Calculated properties

Al2Ge2O7 (P-1) was studied in r²SCAN, at 300 K with vibrations, where its V(300 K) from r2SCAN with phonon contributions equals 9.16 A^3/atom. In the lab, Al2Ge2O7 (C2/c) shows a volume of 11.39 Å³/atom (diffraction).
MgBe₃TiB₃P₃O₁₈ (P6̄c2) was studied in r²SCAN, at 300 K with vibrations, where its V(300 K) from r2SCAN with phonon contributions equals 10.56 A^3/atom.